DFT results

CdCl2-type nickelous iodide; LDA; magnetic moment per atom 0.0 μ_B/atom
CdPbO2 [P4/nmm]; rev-vdW-DF2 (remark: doubtful); harmonic mean of the directional hole effective masses 1.135 mₑ
CuAl3 [Pm-3m]; EAM (force field); bulk elastic modulus 104 GPa
Y2ScAlO6 [P-6m2], pressurized to 6 GPa; PBEsol0; calculated electronic band gap 5.6 eV
BiSbSe3, isolated sheet; optB86b-vdW (remark: doubtful); electron affinity (EA) 5.1 eV
VO2 [I41/amd]; MACE-MPA-0 (machine-learned potential); volume 12 Å3/atom [experiment: VO2 (P21/c): volume = 9.79 Å³/atom (diffraction)]
SrSnO3 (strontium tin oxide) [Imma], pressurized to 7.5 GPa; PBE; volume 13 Å3/atom [experiment: SrSnO3 (Pnma) at ambient pressure: volume = 13.07 Å³/atom (diffraction)]
Sc2InN3 [Immm], ε_biax = +2.4% in the (001) plane; PET-OMAD-S (machine-learned potential); volume 12 Å3/atom
Co2AuIn2 [P3m1]; rev-vdW-DF2; magnetic moment per atom 0.2 μ_B/atom
ordered Zr0.75Ti0.25O2 [Pm-3m]; PBEsol; formation energy per atom -3.3 eV atom⁻¹
Hf2TaTiO8 [P-4m2]; PBEsol+U (remark: doubtful); D(E) averaged from about 0.4 eV below to about 0.4 eV above E_F 0.228 states/eV per atom; spin polarization near the Fermi level 44.78 %
CdSn3O4, isolated sheet, lattice parameters set to PbSn3O4 values; r2SCAN; calculated E_g (direct) 1.916 eV
InSe [Pnma]; r2SCAN (remark: doubtful: it includes the strain energy of another functional's geometry); relative total energy (Pnnm phase taken as zero) 116.3 meV atom⁻¹
BiAsTe2 [P3m1]; r²SCAN+rVV10; volume 31 Å3/atom
orthorhombic divanadium pentoxide [Pmmn], ε_biax = -1.2% in the (001) plane; r2SCAN; harmonic mean of the directional hole effective masses 3.615 mₑ; energy difference ΔE with respect to the unstrained lattice 2.818 meV atom⁻¹; direction-averaged in-plane stress σ_ip (positive for tension) -3.112 GPa
Pt3Pb2TeS [R3m]; PET-OMAD-S (machine-learned potential) (remark: doubtful: it relaxed to a cell whose proportions differ from the given one's by over 8%); bulk elastic modulus 62 GPa
VW2MoS8 [P3m1], lattice parameters set to TaW2MoS8 values; LDA; magnetic moment per atom 0.0 μ_B/atom
hcp elemental ruthenium [P63/mmc]; RPBE; D(E) averaged from about 0.2 eV below to about 0.2 eV above E_F 0.822 states/eV per atom; average band velocity magnitude at E_F 6.660 10⁵ m/s
CsN2 [I4/mmm]; PBEsol; volume 25 Å3/atom
RbAgBi2O4 [C2], on the lattice of RbKBi2O4; PBE; average nearest-neighbour interatomic distance 2.267 Å; ⟨d_NN⟩ (Ag site, 6-fold coordination) 2.810 Å
LuCu6Al6 [Immm], ε_biax = -1.6% in the (001) plane; PBE; longest Cu–neighbour distance in the first coordination sphere 2.683 Å; (001) out-of-plane strain 0.981 %
ScBi2AlO6 [R3], +1% biaxial strain in the (0001) plane; SCAN; energy difference ΔE with respect to the unstrained lattice 2.441 meV atom⁻¹; direction-averaged in-plane stress σ_ip (positive for tension) 3.442 GPa
NbMoSe2S2 [P3m1], P3m1 order with 20% unlike pairs; GFN1-xTB (tight binding); D(E) averaged from about 0.4 eV below to about 0.4 eV above E_F 0.547 states/eV per atom; total energy with respect to the P3m1 configuration with 40% unlike-atom pairs -10.36 meV atom⁻¹
AgCo2Al6 [P4/mmm], pressurized to 4 GPa; EAM (force field) (remark: doubtful: it relaxed to a cell whose proportions differ from the given one's by over 8%); volume 17 Å3/atom
TeSe5 [C2], pressurized to 1.5 GPa; PBE; lowest q = 0 optical phonon frequency ν_opt (minus sign if imaginary) 49.03 1/cm
lautite (CuAsS), ε_biax = +1% in the (010) plane; revTPSS; calculated electronic band gap 0.0 eV
Sr2ZrTiO6 [P4/mmm], pressurized to 5 GPa; PET-OMat-S (machine-learned potential); lowest q = 0 optical phonon frequency ν_opt (minus sign if imaginary) -238.3 1/cm
CuNbO3 [R-3c]; PBEsol (remark: doubtful: it includes the strain energy of another functional's geometry); formation energy per atom -1.9 eV atom⁻¹
ordered Ge0.75Si1.25C [Pm], pressurized to 15 GPa; PBE; volume 12 Å3/atom
CdZnIn4O8 [F-43m], ε_biax = +1% in the (110) plane; PBEsol; volume 13 Å3/atom
ScWAs2 [P-6m2], pressurized to 7.5 GPa; PBEsol; D(E) averaged from about 0.2 eV below to about 0.2 eV above E_F 0.661 states/eV per atom
Rb2NaSbCl6 [Fm-3m], lattice parameters set to Rb2CuSbCl6 values; optB88-vdW; calculated electronic band gap 3.1 eV